First-principles data

With r2SCAN, we obtain for the point defect $\mathrm{Sb_{Te}}$ (site 2 of 2) in tetragonal Pb$_{4}$SeTe$_{3}$ (space group P4/mmm) (with 8.33% antimony) an a of 4.550 Å, a cell length c of 12.91 Å, an average distance from the dopant site to its 6 nearest neighbors of 3.196 Å and a volume change per atom of -0.563 %. With r2SCAN, we obtain for beta-cristobalite silicon dioxide (space group I$\bar{4}$2d) an a of 4.965 Å and a cell length c of 7.324 Å. Measurements on it find a = 5.07, c = 7.17 Å (β-cristobalite). Calculations on the point defect $\mathrm{P_{Ge}}$ (site 1 of 3) in monoclinic Si$_{6}$Ge$_{5}$C (space group Cm) (with 6.67% phosphorus) with r2SCAN yield an a of 6.489 Å, a unit-cell edge length b of 11.32 Å, a cell length c of 6.479 Å, an average distance from the dopant site to its 4 nearest neighbors of 2.310 Å and a volume change per atom of -1.103 %. Calculations on the point defect $\mathrm{Ag_{Mg}}$ in trigonal MgZn$_{3}$O$_{4}$ (space group P3m1) (substituted fraction x = 1/4) with PBE yield an a of 3.300 Å, a cell length c of 10.68 Å, an average distance from the dopant site to its 4 nearest neighbors of 2.219 Å and a volume change per atom of 1.927 %. With PBE, we obtain for the point defect $\mathrm{P_{S}}$ in rhombohedral thallium bismuth disulfide (TlBiS$_{2}$) (space group R$\bar{3}$m) (25% P doping, +1.5% biaxial strain in the (0001) plane) an a of 4.219 Å, a cell length c of 21.11 Å, an average distance from the dopant site to its 6 nearest neighbors of 2.922 Å and a volume change per atom of -4.079 %. Calculations on the point defect $\mathrm{Fe_{Ir}}$ in trigonal Ru$_{3}$Ir (space group P$\bar{3}$m1) (with 12.5% iron) with r2SCAN yield an a of 2.713 Å, a cell length c of 17.18 Å, an average distance from the dopant site to its 12 nearest neighbors of 2.702 Å and a volume change per atom of -0.371 %. With PBE+D3(BJ), we obtain for hexagonal NbW$_{3}$S$_{8}$ (space group P$\bar{6}$m2) an a of 3.187 Å and a cell length c of 24.08 Å. With LDA, we obtain for the point defect $\mathrm{Sn_{Ga}}$ (next to 4 P) in orthorhombic Ga$_{4}$P$_{3}$As (space group Pmm2) (with 25% tin) an a of 3.886 Å, a unit-cell edge length b of 8.027 Å, a cell length c of 5.614 Å, an average distance from the dopant site to its 4 nearest neighbors of 2.586 Å and a volume change per atom of 8.312 %. With PBE, we obtain for the point defect $\mathrm{Ge_{Ga}}$ in rhombohedral ScGaN$_{2}$ (space group R$\bar{3}$m) (substituted fraction x = 1/7) an a of 3.126 Å, a cell length c of 15.07 Å, an average distance from the dopant site to its 6 nearest neighbors of 2.110 Å and a volume change per atom of -0.249 %. With PBE, we obtain for O substituting for N (site 1 of 2) in beta-Si3N4 (space group P63/m) (1 in 16) an a of 7.682 Å, a cell length c of 2.939 Å, an average distance from the dopant site to its 3 nearest neighbors of 1.825 Å and a volume change per atom of 1.098 %. Calculations on Ti substituting for Ca in CaNiH3 (space group R-3m) (1 in 7) with PBEsol yield an a of 4.871 Å, a cell length c of 5.967 Å, an average distance from the dopant site to its 12 nearest neighbors of 2.305 Å and a volume change per atom of -3.015 %. With r2SCAN, we obtain for the point defect $\mathrm{Ga_{Si}}$ (site 1 of 2) in trigonal TaSiC$_{2}$ (space group P3m1) (substituted fraction x = 1/8) an a of 3.251 Å, a cell length c of 10.84 Å, an average distance from the dopant site to its 4 nearest neighbors of 2.050 Å and a volume change per atom of 1.133 %. Calculations on the point defect $\mathrm{Ta_{W}}$ in cubic WReO$_{6}$ (space group Fm$\bar{3}$m) (substituted fraction x = 1/4) with r2SCAN yield an a of 7.594 Å, an average distance from the dopant site to its 6 nearest neighbors of 1.953 Å and a volume change per atom of 0.885 %. With PBEsol, we obtain for tetragonal niobium monoarsenide (NbAs) (space group I4$_{1}$md) an a of 3.440 Å and a cell length c of 11.60 Å. Measurements on it find a = 3.45, c = 11.671 Å (single crystal, 295 K, single-crystal X-ray diffraction). Calculations on monoclinic Hf$_{3}$S$_{2}$Se$_{2}$Te$_{2}$ (space group C2/m) with r2SCAN+D3(BJ) yield an a of 19.50 Å, a unit-cell edge length b of 3.770 Å, a cell length c of 6.509 Å, a ρ$_{calc}$ of 7.090 g cm⁻³, a mean nearest-neighbor separation of 2.628 Å and a β (conventional cell) of 97.51 degrees. Calculations on the point defect $\mathrm{Ti_{Bi}}$ in tetragonal bismuth oxyselenide (Bi$_{2}$O$_{2}$Se) (space group I4/mmm) (substituted fraction x = 1/10) with PBE yield an a of 3.905 Å, a cell length c of 12.32 Å, an average distance from the dopant site to its 4 nearest neighbors of 1.976 Å and a volume change per atom of -1.798 %. Calculations on the point defect $\mathrm{Nb_{Ta}}$ in orthorhombic tantalum(V) oxide (Ta$_{2}$O$_{5}$) (space group Cmmm) (substituted fraction x = 1/8) with PBEsol yield an a of 3.844 Å, a unit-cell edge length b of 13.02 Å, a cell length c of 3.863 Å, an average distance from the dopant site to its 6 nearest neighbors of 1.994 Å and a volume change per atom of -0.081 %. Calculations on Ba substituting for Rb in RbKBrI (space group P4/mmm) (12.5% Ba) with PBE yield an a of 5.022 Å, a cell length c of 7.241 Å, an average distance from the dopant site to its 6 nearest neighbors of 3.368 Å and a volume change per atom of 1.885 %. With PBE+D3(BJ), we obtain for the point defect $\mathrm{Cl_{Se}}$ (site 8 of 9) in trigonal Sn$_{5}$SSe$_{9}$ (space group P3m1) (substituted fraction x = 1/27) an a of 3.826 Å, a cell length c of 30.00 Å, an average distance from the dopant site to its 3 nearest neighbors of 2.814 Å and a volume change per atom of 0.362 %. With PBE, we obtain for triclinic Zr$_{3}$CN$_{2}$ (space group P$\bar{1}$) an a of 3.278 Å, a unit-cell edge length b of 5.682 Å and a cell length c of 8.662 Å. With PBE, we obtain for Ge substituting for In in SbIn2Bi3 (space group P-6m2) (1 in 8) an a of 4.288 Å, a cell length c of 12.04 Å, an average distance from the dopant site to its 6 nearest neighbors of 3.024 Å and a volume change per atom of -1.273 %. Calculations on the point defect $\mathrm{Sb_{P}}$ in trigonal molybdenum monophosphide (MoP) (space group P3m1) (substituted fraction x = 1/18) with LDA yield an a of 3.213 Å, a cell length c of 3.177 Å, an average distance from the dopant site to its 6 nearest neighbors of 2.574 Å and a volume change per atom of 2.046 %. Calculations on rhombohedral InAl$_{2}$GaO$_{6}$ (space group R3) with PBE yield an a of 5.069 Å and a cell length c of 13.49 Å. With PBEsol, we obtain for orthorhombic Ta$_{2}$NbGe$_{6}$ (space group C222) an a of 4.940 Å, a unit-cell edge length b of 8.560 Å, a cell length c of 6.743 Å, a ρ$_{calc}$ of 10.37 g cm⁻³, a mean nearest-neighbor separation of 2.655 Å and a closest atom–atom distance of 2.649 Å. Calculations on Zn5Se2Te3 (space group R3m) with PBE yield an a of 4.252 Å, a cell length c of 51.96 Å, a ρ$_{calc}$ of 5.313 g cm⁻³, a mean nearest-neighbor separation of 2.569 Å and a closest atom–atom distance of 2.483 Å. Calculations on the point defect $\mathrm{Al_{Si}}$ (site 3 of 4) in orthorhombic HfTiSi$_{4}$ (space group Amm2) (with 25% aluminum) with PBE yield an a of 3.655 Å, a unit-cell edge length b of 3.688 Å, a cell length c of 14.02 Å, an average distance from the dopant site to its 8 nearest neighbors of 2.704 Å and a volume change per atom of 2.360 %. Calculations on BeBr2 (space group Ibam) with r2SCAN+D3(BJ) yield an a of 5.512 Å, a unit-cell edge length b of 10.40 Å and a cell length c of 5.527 Å. In the lab, it shows a = 5.569, b = 10.405, c = 5.543 Å (diffraction, on the paper's own axes). With r2SCAN, we obtain for rhombohedral Hf$_{2}$CN (space group R$\bar{3}$m) an a of 3.234 Å and a cell length c of 15.86 Å. Calculations on Sc2F3Br3 (space group R3) with PBE+D3(BJ) yield an a of 6.187 Å, a cell length c of 16.74 Å, a ρ$_{calc}$ of 3.470 g cm⁻³, a mean nearest-neighbor separation of 2.281 Å and a mean interlayer distance of 5.581 Å. Calculations on the point defect $\mathrm{Ge_{Al}}$ in rhombohedral InAlSb$_{2}$ (space group R3m) (substituted fraction x = 1/7) with LDA yield an a of 4.467 Å, a cell length c of 21.78 Å, an average distance from the dopant site to its 4 nearest neighbors of 2.734 Å and a volume change per atom of 0.757 %. Calculations on monoclinic SnSi$_{2}$Ge$_{3}$ (space group Cm) with r2SCAN yield an a of 13.41 Å, a unit-cell edge length b of 4.047 Å and a cell length c of 11.51 Å. Calculations on Sn3Si5 (space group P1) with PBEsol yield an a of 4.098 Å, a unit-cell edge length b of 7.152 Å and a cell length c of 7.207 Å.